When LiNbO3-type zinc tin trioxide (space group R3c) ((11-20) biaxial strain, ε = +3%) is calculated with PBEsol (remark: doubtful), the ε_s is 19. We ran LDA on SnGeSeTe (space group P21/m) (-1% uniaxial strain along [010]) (remark: doubtful: the gap is so narrow that the bands may be crossed or inverted) and found that its theoretical direct gap E_g,dir is 0.202 eV. When CaYCuS3 (space group C2/m) is calculated with PBEsol, the polycrystalline shear wave velocity is 3.027 km s⁻¹ and the elastic Debye temperature θ_D is 368.0 K. We ran HSE06 on W2GeSi3 (space group P4/mmm) and found that its theoretical E_g is 0.0 eV. We ran r2SCAN on Ca2IrB (space group R3m) and found that its resistivity ρ at 300 K is 17 μΩ·cm. When SrRh3Zn2 (space group P6/mmm) is calculated with r²SCAN+rVV10 (remark: doubtful: it includes the strain energy of another functional's geometry), the formation energy from the elements is -0.4 eV per atom. When MgPbSn2Te4 (space group P2/m) is calculated with PET-OMAD-S (machine-learned potential) (remark: without LO-TO splitting), the top zone-centre optical mode is 167 1/cm. We ran r²SCAN+D3(BJ)+SOC on RbZnScBr6 (space group P312) (remark: doubtful) and found that its effective mass of electrons is 1.39 m0. When Mg6SnO8 (space group Fm-3m) is calculated with r2SCAN (remark: doubtful), the reciprocal of the direction-averaged inverse hole effective mass is 1.602 m0. When ordered InGa0.5Al0.5O3 (space group P-6m2) ((0001) biaxial strain, ε = +2.4%) is calculated with PBEsol, the volume per atom is 12 Å3/atom. We ran HSE06 on BaZnO2 (space group Cmcm) (-0.5% biaxial strain in the (001) plane) and found that its theoretical E_g is 3.9 eV. When indium(III) phosphide (InP) (space group P42/mnm) is calculated with HSE06, the calculated density is 4.470 g/cc, the average nearest-neighbor distance is 2.536 Å, the a-axis length is 7.199 Å, the lattice constant c is 4.180 Å and the average of the 4 shortest interatomic distances from the In site is 2.560 Å. Experiment gives InP (zincblende, F-43m) a density of 4.78 g/cm³. We ran BLYP on Zn4O3S (space group I-42m) (remark: doubtful) and found that its mean clamped-ion dielectric constant is 5.362 and its direction-averaged n(0) is 2.316. When AlSb (space group F-43m) (-1% uniaxial strain along [110]) is calculated with PBEsol+D3(BJ) (remark: without LO-TO splitting), the top zone-centre optical mode is 332 1/cm. Experimentally, unstrained AlSb (F-43m) has a highest zone-centre phonon of 319 cm⁻¹ (infrared reststrahlen reflectivity). We ran DD-RSH-CAM on ScCu2InO4 (space group P-3m1) and found that its theoretical E_g is 2.9 eV. We ran r2SCAN on ScAgTe2 (space group P-4m2) and found that its theoretical E_g is 1.6 eV.